DFT results

Calculations on Ge₂AlTaO₆ (R-3m) with DFT-PBEsol (remark: without LO-TO splitting) yield an ω_max(Γ) of 842 cm⁻¹.

In experiments on unstrained Bi2Te3 (R-3m), the highest zone-centre phonon is 134 cm⁻¹ (single crystal, 298 K, A1g Raman mode, bulk, Raman spectroscopy). With rVV10, we obtain for rhombohedral Bi₂Te₃ (+3% uniaxial strain along [11-20], other dimensions held) (remark: without LO-TO splitting) an ω_max(Γ) of 128 cm⁻¹.

Calculations on Hf₂IrPtCu₂Al₂ (P-4m2) with r²SCAN+SOC (remark: doubtful: it includes the strain energy of another functional's geometry) yield a formation energy per atom of -0.76 eV per atom.

Calculations on Hf₃Mo (Immm) with DFT-HSE06 yield a formation energy per atom of 0.01 eV per atom.

With MS0, we obtain for La2YFe3Si6 (C2/m) a volume per atom of 17.4 Å³ per atom.

Calculations on BaPdAgIn (R3m) with MACE-MPA-0 (machine-learned potential) yield a bulk elastic modulus of 35 GPa.

With DFT (LDA), we obtain for Heusler ZrRu₂Sn (+1% biaxial strain in the (001) plane) a computed band gap Eg of 0.00 eV.

Calculations on Mn₂PdGe (P4/mmm) with DFT-PBEsol yield an elastic stiffness constant C12 of 134.8 GPa, an elastic stiffness constant C13 of 94.82 GPa, an elastic stiffness constant C33 of 215.6 GPa, an elastic stiffness constant C44 of 85.35 GPa, a highest spin magnetic moment among all atomic sites of 2.715 μ_B and a Hill-averaged Poisson ratio of 0.299.

Calculations on ordered Y₂As₀.₅Sb₀.₅Bi (P2/m) with DFT-PBEsol yield a lowest zone-center optical phonon frequency (negative if imaginary) of 59.02 cm⁻¹.

Calculations on SrNiP (P-6m2) (on the lattice of SrPtP) with DFT-r2SCAN (remark: doubtful) yield a highest spin magnetic moment among all atomic sites of 0.224 μ_B.

When ReO3 (Pm-3m) is measured, the volume is 13.02 Å³/atom (diffraction). Calculations on cubic ReO₃ with rev-vdW-DF2 yield a volume per atom of 13.2 Å³ per atom.

With DFT (LDA), we obtain for TaCuNi (P6₃/mmc) a computed band gap Eg of 0.00 eV.

Calculations on Mg₂AgInSe₄ (I-42m) with r²SCAN+D3(BJ) (remark: doubtful: it includes the strain energy of another functional's geometry) yield a formation energy per atom of -0.98 eV per atom.

Calculations on Li₂HgTe₂ (I4/mmm) with HSEsol yield a strong-absorption onset (α = 10 μm⁻¹) of 2.909 eV, a R(589 nm) of 22.46 %, a refractive index at a wavelength of 589 nm of 2.790, a k (589 nm) of 0.170, a refractive index at a wavelength of 193 nm of 1.743 and a k (193 nm) of 2.048.

Measurements on ZnS (phase not stated) find a band gap of 3.6 eV (bulk). Calculations on 9R-ZnS with DFT-r2SCAN yield a computed band gap Eg of 2.75 eV.

With DFT-r2SCAN, we obtain for CsRbSe (P42/mmc) a Debye temperature (elastic) of 114.1 K.